First-principles data

Formula & Space group & Case & lab value & Functional & Remark & Result \\
\hline
zinc silicon nitride & No. 160 & pressure: 5 GPa & - & LDA & - & computed band gap 1.02 eV \\
Ag5Si & No. 189 & - & - & HSE06 & - & density of states within about 0.2 eV of the Fermi level 0.301 states/eV per atom \\
Mg3Zn5S7Se & No. 156 & - & - & optB88-vdW & - & hole mass (harmonic mean over directions) 0.482 m_e \\
Ti2ZrMo2 & No. 166 & - & - & r2SCAN & - & resistivity times mean free path, ρλ (along c) 7.958 10⁻¹⁶ Ω m² \\
Rb2AcBiS4 & No. 10 & pressure: 2 GPa & - & PBEsol & - & lowest optical phonon at the zone centre (negative if imaginary) 39.76 cm⁻¹; mean electronic relative permittivity 5.931; long-wavelength refractive index (mean over directions) 2.435 \\
BaCa2Bi2 & P-3m1 & - & - & PBEsol+D3(BJ) & - & electron effective mass 0.47 m_e \\
manganese gallium nitride & No. 221 & - & - & r2SCAN+rVV10 & - & formation energy -0.41 eV/atom \\
GaAlO2 & No. 166 & +1.2% strain applied along the [1-100] axis & - & PBEsol & - & volume 10.4 Å³/atom \\
ScZrRuFe & F-43m & -1.5% biaxial strain in the (001) plane & - & PET-OMat-S (machine-learned potential) & - & volume 15.9 Å³/atom \\
kesterite CZTS & - & +2% strain applied along the [001] axis & unstrained Cu2ZnSnS4 (I-4): highest zone-centre phonon = 352 cm⁻¹ (single crystal, polarised Raman scattering) & PBEsol & without LO-TO splitting & highest zone-center phonon 338 cm-1 \\
PbZnSnS3 & No. 156 & at the lattice parameters of PbCdSnS3 & - & PBEsol & - & mean distance to the nearest neighbour 2.687 Å; mean distance from the Zn site to its 6 nearest neighbours 2.696 Å \\
TaW3Mo4 & No. 47 & +1.5% isotropic strain within the (100) plane & - & EAM (force field) & - & lowest optical phonon at the zone centre (negative if imaginary) 89.83 cm⁻¹ \\
TaNbRu3Co3 & No. 99 & - & - & SevenNet-0 (machine-learned potential) & - & elastic constant C44 60.83 GPa; Poisson's ratio (Hill average) 0.408; longitudinal speed of sound in a polycrystal 4.973 km/s; transverse speed of sound in a polycrystal 1.956 km/s; elastic Debye temperature 276.9 K \\
CaSb2TiO6 & No. 146 & - & - & r2SCAN & - & computed band gap 3.34 eV \\
ZnPb2Se3 & No. 164 & - & - & vdW-DF-C09 & - & lowest optical phonon at the zone centre (negative if imaginary) 42.08 cm⁻¹ \\
SrZrO2Te & No. 99 & - & - & TASK & doubtful & hole mass (harmonic mean over directions) 0.822 m_e \\
La3P2Se & No. 12 & - & - & BEEF-vdW & - & volume 28.2 Å³/atom \\
CdHgZn2Te4 & No. 82 & - & - & HSE06 & - & computed smallest direct gap 1.358 eV; hole mass (harmonic mean over directions) 0.191 m_e \\
Be4CdSSe4 & No. 44 & - & - & PBEsol & - & formation energy -0.76 eV/atom \\
InGa2AlAs4 & R3m & on the lattice of InGa2AlP4 & - & r2SCAN & without LO-TO splitting & highest zone-center phonon 420 cm-1 \\
Ge2Si3C3 & No. 156 & sheared by +4.5% between the [11-20] and [1-100] axes & - & r2SCAN & without LO-TO splitting & highest zone-center phonon 812 cm-1 \\
K5NaO2Po & No. 123 & - & - & r2SCAN & - & formation energy -1.13 eV/atom \\
HfTaVC2 & No. 5 & - & - & PBEsol & doubtful: it relaxed to a cell whose proportions differ from the given one's by over 8% & volume 12.8 Å³/atom \\
Cs2TeCl4Br2 & No. 139 & - & - & PET-OMat-S+D3(BJ) (machine-learned potential) & - & elastic constant C44 9.43 GPa; Poisson's ratio (Hill average) 0.253; longitudinal speed of sound in a polycrystal 2.387 km/s; transverse speed of sound in a polycrystal 1.373 km/s; elastic Debye temperature 140.4 K \\